Computed values

DFT-LDA run on cubic AlN (space group F-43m, no. 216) finished: mean electron effective mass = 0.36 electron masses
DFT (PBEsol) run on CoLi₂MnP₂ (space group P-4m2, no. 115), under biaxial strain of +1% in the (001) plane, other dimensions fixed finished: density of states within about 0.2 eV of the Fermi level = 0.529 states/eV per atom, energy relative to the unstrained cell = 1.777 meV/atom, mean in-plane stress, positive in tension = 2.111 GPa
DFT (PBE) run on LaGaO3 (space group Imma) finished: density = 6.986 g/cm³, mean distance to the nearest neighbour = 2.082 Å, lattice constant a = 5.543 Å, lattice constant b = 7.863 Å, lattice constant c = 5.598 Å, shortest distance from Ga to another atom = 2.002 Å [experiment: LaGaO3 (perovskite, Pnma): density = 7.208 g/cm³ (from unit-cell volume)]
PBE+D3 run on NaGaTe2, sheet (remark: doubtful) finished: work function = 5.31 eV
PBE+D3(BJ) run on InGa3Se2S2 (space group P3m1), at 3 GPa finished: change in volume = -7.164 %
PET-OMat-S (machine-learned potential) run on cubic Laves phase Co₂Sc finished: volume = 13.6 Å³ per atom [experiment: volume = 13.63 Å³/atom (diffraction)]
optB88-vdW run on BaBiCdF (space group P4/nmm, no. 129) finished: volume = 28.0 Å³ per atom
PET-OMat-S (machine-learned potential) run on PdPtV₆ (space group P4/mmm, no. 123) finished: volume = 13.9 Å³ per atom
DFT (PBE) run on C₆Hf₃Nb₂Ta (space group P-3m1, no. 164), under biaxial strain of +2.4% in the (11-20) plane, other dimensions fixed finished: mean distance to the nearest neighbour = 2.291 Å, shortest distance from C to its first shell of neighbours = 2.272 Å, longest distance from C to its first shell of neighbours = 2.377 Å
DFT (PBEsol) run on ordered Sc₀.₇₅In₀.₂₅N (space group P4/mmm, no. 123), uniaxial [100] strain of -1% finished: lattice constant c = 9.115 Å, density = 5.518 g/cm³, mean distance to the nearest neighbour = 2.226 Å, shortest distance from N to its first shell of neighbours = 2.199 Å, longest distance from N to its first shell of neighbours = 2.359 Å, mean transverse strain = 0.214 %
MACE-MPA-0 (machine-learned potential) run on RbF (space group Pm-3m) finished: volume = 20.6 Å³ per atom [experiment: RbF (Fm-3m): volume = 22.43 Å³/atom (diffraction)]
PBE+SOC run on ordered Mo₀.₂₅W₀.₇₅ (space group Ama2, no. 40) finished: formation energy = 0.09 eV per atom
rev-vdW-DF2 run on SSe₃SnZr (space group P3m1, no. 156), under biaxial strain of +2.4% in the (0001) plane finished: volume = 25.9 Å³ per atom
SevenNet-l3i5 (machine-learned potential) run on O₆PbSrTi₂ (space group Amm2, no. 38) finished: lowest optical phonon at the zone centre (negative if imaginary) = 34.62 cm⁻¹
DFT (PBE) run on NiAs-type AsTi, under biaxial strain of +1.6% in the (0001) plane, other dimensions fixed (remark: without LO-TO splitting) finished: highest zone-center phonon frequency = 255 cm⁻¹
LAK run on NiAs-type CrTe (space group P63/mmc) finished: calculated band gap = 0.00 eV [experiment: band gap = 0 eV (B8_1 (NiAs type), metallic, no gap)]
EAM (force field) run on gamma-CuTi (space group P4/nmm, no. 129) finished: lowest optical phonon at the zone centre (negative if imaginary) = 166.8 cm⁻¹
r2SCAN meta-GGA run on ordered Cd₀.₅Zn₀.₅S (space group P3m1, no. 156), under biaxial strain of -3% in the (0001) plane finished: lowest optical phonon at the zone centre (negative if imaginary) = 26.92 cm⁻¹, mean electronic relative permittivity = 5.565, long-wavelength refractive index (mean over directions) = 2.359
r2SCAN meta-GGA run on Ga2AlAs2P (space group I-4m2) finished: calculated smallest direct gap = 1.616 eV
DFT (PBE) run on C₄Sc₂V (space group Ibam, no. 72) finished: calculated gap between filled and empty bands at the mesh's k-points, which can be wider than the band gap (0 if under 0.1 eV) = 0.00 eV
DFT (PBEsol) run on anti-CdCl2-type Cs2O (space group R-3m), -0.75% biaxial strain in the (0001) plane finished: strain normal to the (0001) plane = 0.543 %
r2SCAN meta-GGA run on In₃O₆Sc (space group Cm, no. 8) finished: mean distance from the In site to its first shell of neighbours = 2.164 Å
DFT (PBE) run on WSeTe, sheet, +1.6% biaxial strain in its plane (remark: without LO-TO splitting) finished: highest zone-center phonon frequency = 269 cm⁻¹
DFT (PBEsol) run on RbLiSe2 (space group P63/mmc) finished: volume = 27.8 Å³ per atom
PBE0 run on hexagonal diamond Si (space group P6₃/mmc, no. 194), uniaxial [1-100] strain of -1% finished: calculated smallest direct gap = 2.494 eV [experiment: unstrained Si (diamond, Fd-3m): smallest direct gap = 3.4 eV (approximate)]
DFT (PBEsol) run on monoclinic wolframite NbO₄Sc, under biaxial strain of +2% in the (001) plane finished: energy relative to the unstrained cell = 7.581 meV/atom, mean in-plane stress, positive in tension = 5.409 GPa
DFT (PBEsol) run on SnSiO4 (space group I-4), +1% biaxial strain in the (110) plane, other dimensions held finished: calculated band gap = 3.25 eV
AM05 run on Ba₂O₉SrTi₃ (space group P4mm, no. 99), under biaxial strain of -1.2% in the (001) plane finished: calculated band gap = 1.81 eV
SevenNet-0 (machine-learned potential) run on AlCo₂Nb (space group P4/mmm, no. 123) finished: bulk modulus = 223 GPa
DFT (PBE) run on SSn (space group Fm-3m, no. 225), keeping the PbS lattice finished: shear modulus (Hill average) = 26.86 GPa, Young's modulus (Hill average) = 65.35 GPa, elastic constant C11 = 89.20 GPa, elastic constant C12 = 13.02 GPa, elastic constant C44 = 21.20 GPa, Poisson's ratio (Hill average) = 0.216 [experiment: SSn (Pnma): shear modulus = 23.1 GPa (at room temperature, from the speeds of sound, on a sintered polycrystal); unstrained SSn (Pnma): Young's modulus = 39.6 GPa (ultrasonic pulse echo), Poisson's ratio = 0.251 (polycrystal, 97% dense, ultrasonic longitudinal and transverse speeds)]
DFT (PBEsol) run on Al₄GaInN₆ (space group Cm, no. 8) (remark: doubtful) finished: hole mass (harmonic mean over directions) = 0.702 m_e
r2SCAN meta-GGA run on ordered CdSe₀.₃₇₅Te₀.₆₂₅ (space group Pm, no. 6), uniaxial [010] strain of -1.2% finished: longest distance from Te to its first shell of neighbours = 2.846 Å, mean transverse strain = 0.411 %